Calculated properties

optB86b-vdW gives trigonal As4GeTe7 (#164) an atomic volume of 27.7 Å³ per atom. DFT (r2SCAN) gives cubic Fe3O4 an atomic volume of 10.4 Å³ per atom. When it is measured, the volume is 10.58 Å³/atom (293 K, diffraction). DFT (r2SCAN) predicts that monoclinic CdO3Sr2 (#15) has an atomic volume of 17.0 Å³ per atom. r²SCAN+rVV10 gives tetragonal Nd2Te (#139) an atomic volume of 29.6 Å³ per atom.